Calculated properties

2H-MoSe<sub>2</sub>, Mo-site Zr (Zr<sub>Mo</sub>), 1 in 8
functional: DFT-PBEsol
remark: doubtful: it includes the strain energy of another functional's geometry
ΔE<sub>sub</sub>: -0.77 eV

Sc2NO (space group R-3m), Zr substituting for Sc, 1 in 26
functional: optB88-vdW
remark: doubtful: it includes the strain energy of another functional's geometry
ΔE<sub>sub</sub>: 0.93 eV

monoclinic AlAs<sub>2</sub>Ga (space group Pm), neutral interstitial Ga (Ga<sub>i</sub>), 48-atom cell
functional: DFT-r2SCAN
greatest distance moved by any host atom: 0.242 Å

Fr2AlSb2 (space group C2/c), Pb substituting for Al, 1 in 6
functional: mBEEF
remark: doubtful: the average over energy may be far from the value at the Fermi level itself, and can even change the other way
electronic density of states near the Fermi level (within about 0.4 eV): 0.753 states/eV per atom

Ba2SnBi2 (space group Cmc21), (100) surface, 4.7 Å film
functional: DFT-r2SCAN
E<sub>vac</sub> − E<sub>CBM</sub>: 2.60 eV

monoclinic Al<sub>3</sub>As<sub>2</sub>InP<sub>2</sub> (space group Cm), P-site Sb (Sb<sub>P</sub>) (next to 3 Al and 1 In), 1 in 8
functional: r²SCAN+D3(BJ)
ΔE<sub>sub</sub>: 1.08 eV

Ti2VSn (space group P4/mmm), (110) surface, 9.3 Å film
functional: DFT-PBEsol
electronic density of states near the Fermi level (within about 0.2 eV): 1.381 states/eV per atom

orthorhombic BiInO<sub>4</sub> (space group Cmmm)
functional: MACE-MPA-0 (machine-learned potential)
volume per atom: 14.1 Å³/atom

tetragonal Al<sub>7</sub>As<sub>5</sub>Sb<sub>2</sub> (space group I-4m2), Sb-site Se (Se<sub>Sb</sub>), 1 in 4
functional: TASK
theoretical maximum gap around the Fermi energy: 1.464 eV
theoretical energy gap between occupied and unoccupied states: 0.000 eV

A15 Nb3Ge (space group Pm-3n)
functional: HSEsol
volume per atom: 16.5 Å³/atom
experiment: volume 17.25 Å³/atom (diffraction)

rhombohedral Cd<sub>2</sub>O<sub>6</sub>SbY (space group R3), neutral Sb-site vacancy (V<sub>Sb</sub>), 40-atom cell
functional: DFT-HSE06
remark: doubtful
theoretical maximum gap around the Fermi energy: 1.093 eV

tetragonal HfSi<sub>2</sub>Ti<sub>2</sub>(100) slab (space group P4/mbm), 6.9 Å film
functional: DFT-PBEsol
theoretical energy band gap: 0.00 eV

triclinic Cl<sub>3</sub>CsGa(010) slab (space group P-1), 6.6 Å film
functional: HISS+SOC
E<sub>vac</sub> − E<sub>CBM</sub>: 1.28 eV

Y3Au2Al7 (space group R-3m), Li substituting for Au, 25% Li
functional: DFT-r2SCAN
electronic density of states near the Fermi level (within about 0.4 eV): 0.351 states/eV per atom

tetragonal Bi<sub>2</sub>Ti(101) slab (space group I4/mcm), 8.9 Å film
functional: r²SCAN+rVV10
remark: doubtful: it includes the strain energy of another functional's geometry
surface energy σ: 0.89 J/m^2

MoReS3Te (space group Pm), Sb substituting for Mo (3-fold site), 1 in 4
functional: DFT-HSE06
electronic density of states near the Fermi level (within about 0.4 eV): 0.212 states/eV per atom

tetragonal AsPt<sub>3</sub>Y (space group I4mm)
functional: MACE-MPA-0 (machine-learned potential)
C44: 27.48 GPa
polycrystalline Poisson's ratio ν (Hill average): 0.404
polycrystalline longitudinal elastic wave velocity v<sub>l</sub>: 3.599 km/s
S-wave velocity of the polycrystalline material: 1.442 km/s
Debye temperature Θ<sub>D</sub> from the average sound velocity: 183.2 K

hexagonal InOY<sub>3</sub> (space group P6<sub>3</sub>/mmc), O-site S (S<sub>O</sub>), 1 in 6
functional: DFT-PBEsol
ΔE<sub>sub</sub>: 2.97 eV

orthorhombic In<sub>3</sub>N<sub>6</sub>Sc<sub>2</sub>Y (space group Pmm2), N-site As (As<sub>N</sub>) (site 3 of 6), 1 in 12
functional: revM06
theoretical maximum gap around the Fermi energy: 2.946 eV
theoretical energy gap between occupied and unoccupied states: 2.946 eV

trigonal BGa<sub>3</sub>N<sub>3</sub>P(11-20) slab (space group P3m1), 7.9 Å film
functional: HISS
ionization potential: 5.73 eV

trigonal NO<sub>2</sub>Tl (space group P3<sub>1</sub>21)
functional: rSCAN
remark: doubtful
hole eff. mass (directional harmonic avg.): 1.504 m_0

tetragonal KLi<sub>2</sub>NaS<sub>2</sub> (space group P4mm), neutral Li-site vacancy (V<sub>Li</sub>), 24-atom cell
functional: DFT-PBEsol
net μ<sub>spin</sub> per cell: 1 Bohr magnetons
largest single-site spin moment (m<sub>max</sub>): 0.184 Bohr magnetons

trigonal S<sub>5</sub>Sn<sub>4</sub>Te<sub>3</sub> (space group P3m1), neutral Sn-site vacancy (V<sub>Sn</sub>) (site 1 of 4), 36-atom cell, from the pure elements
functional: DFT (LDA)
remark: doubtful: it includes the strain energy of another functional's geometry
formation enthalpy: 4.34 eV

rhombohedral As<sub>2</sub>Cs<sub>4</sub>Zn(11-20) slab (space group R-3m), 9.2 Å film
functional: r²SCAN+SOC
remark: doubtful: it includes the strain energy of another functional's geometry
surface energy σ: 0.25 J/m^2

rhombohedral AgCl<sub>5</sub>Na<sub>4</sub> (space group R-3m)
functional: HSE12
theoretical energy band gap: 5.01 eV

beta-Cr<sub>2</sub>N(10-10) slab, 16.3 Å film
functional: DFT-r2SCAN
electronic density of states near the Fermi level (within about 0.2 eV): 0.899 states/eV per atom

hexagonal Al<sub>6</sub>RuSi<sub>2</sub> (space group P-62m)
functional: DFT-PBEsol
remark: without LO-TO splitting
highest optical phonon frequency at Γ: 359 cm-1

stannite CuInS<sub>4</sub>Zn<sub>2</sub>(100) slab, 8.1 Å film
functional: HISS
theoretical energy band gap: 2.74 eV

monoclinic ClI (space group Cm), neutral I-site vacancy (V<sub>I</sub>) (next to 1 Cl and 1 I), 32-atom cell, I-rich
functional: r²SCAN+D3(BJ)
formation enthalpy: 1.12 eV

tetragonal HgSeTeZn (space group P-4m2)
functional: DFT-HSE06
theoretical maximum gap around the Fermi energy: 0.731 eV
theoretical energy gap between occupied and unoccupied states: 0.731 eV

tetragonal CoCu<sub>3</sub>Ti<sub>4</sub> (space group I4mm), neutral Ti-site vacancy (V<sub>Ti</sub>) (site 2 of 3), 32-atom cell, from the pure elements
functional: PET-OMAD-S (machine-learned potential)
formation enthalpy: 2.46 eV

monoclinic Fe<sub>2</sub>Ge<sub>3</sub>Nb<sub>2</sub>Sc<sub>2</sub>Si (space group Cm)
functional: DFT-r2SCAN
formation enthalpy: -0.50 eV atom⁻¹